Calculated properties

r²SCAN+rVV10 run on ordered Mg0.25Hg0.25Cd0.5S (I-42m), at 300 kelvin finished: lattice thermal conductivity along the a axis = 2.2 W/m-K, lattice thermal conductivity along [010] = 2.2 W/m-K, κ_L along c = 1.7 W/m-K
r²SCAN run on Zr4N5 (C2/m) finished: T_c using a Morel–Anderson pseudopotential μ* of 0.10 = 11 K, T_c using a Morel–Anderson pseudopotential μ* of 0.16 = 5.4 K
r²SCAN+U and HSE06 run on spinel magnesium ferrite finished: ion-clamped dielectric constant = 4.29, ε_ion = 9.99, refractive index n = 2.07, birefringence = 0.000, below-bandgap Fresnel reflectance = 0.122, electronic polarizability = 9.48 Å³ per formula unit [expt.: refractive index 2.38 (magnesioferrite, approximate, artificial)]
r²SCAN run on gadolinium zirconate (C2/m) finished: ω_max = 881 cm^-1, highest zone-centre LO frequency = 881 cm^-1, centroid of the phonon DOS = 322 cm^-1, Debye temperature from the first moment of the phonon density of states = 618 K, largest gap in the vibrational density of states (VDOS) = 65 cm^-1, zero-point energy correction = 60.0 meV atom⁻¹ [expt.: Gd2Zr2O7 (Fd-3m): Debye temperature 513.3 K (from elastic constants, ultrasonic pulse-echo)]
r²SCAN+rVV10 run on InSnTe (R-3m) finished: Sn–Sn nearest-neighbor distance = 2.77 Å, shortest In–Sn bond length = 2.79 Å, shortest In–Te bond length = 2.88 Å
r²SCAN run on Ba5(BO3)3(CN) (C2221) finished: n (E ∥ a) = 1.759, refractive index for light polarized along the b axis = 1.767, n (E ∥ c) = 1.740
r²SCAN+rVV10 run on Sn5S6 (C2/m) finished: average on-site force constant of Sn = 68 N/m, average on-site force constant of S = 53 N/m
r²SCAN+rVV10 run on Cs3LaY2S6 (C2/m), at 300 K finished: lattice contribution to the thermal conductivity = 2.6 W/m-K, isotopically pure κ_ph = 2.6 W/m-K, κ_ph with boundary scattering for 100 nm grains = 1.8 W/m-K, lattice thermal diffusivity = 2.0 mm²/s, isochoric heat capacity Cv = 1.31 MJ/(m³ K), heat-capacity-weighted anharmonic linewidth (% of frequency) = 1.6
r²SCAN run on ordered W0.25Mo0.75 (R-3m) finished: ω_max = 274 cm^-1, centroid of the phonon DOS = 188 cm^-1, Debye temperature from the first moment of the phonon density of states = 360 K, largest gap in the vibrational density of states (VDOS) = 0 cm^-1, zero-point energy correction = 34.9 meV atom⁻¹, isochoric specific heat capacity (298 K) = 0.197 kJ/(kg K)
r²SCAN+U run on MgMn2GaO6 (P1) (remark: may be too low, without LO-TO splitting) finished: ω_max = 676 cm^-1
r²SCAN run on MgNb3Ru4 (I4/mmm) finished: resistivity temperature coefficient α at 300 K = 0.36 % per K, volume resistivity at 77 K = 7.8 μΩ-cm, 8 nm wire resistivity at 300 K along the best of three axes = 60 μΩ-cm, current-weighted carrier mean free path ℓ (300 K) = 7.8 nm, Drude relaxation time at 300 K = 8.5 fs, carrier thermal conductivity at 300 K according to the Wiedemann–Franz law = 15 W/m-K
r²SCAN run on Ca2NiN2 (I4/mmm), at 300 kelvin finished: size of cubic forces relative to harmonic forces in per cent for classical thermal motion = 19, 4ph percentage of the scattering rate of heat-carrying modes = 7, tunnelling contribution as a percentage of thermal conductivity = 1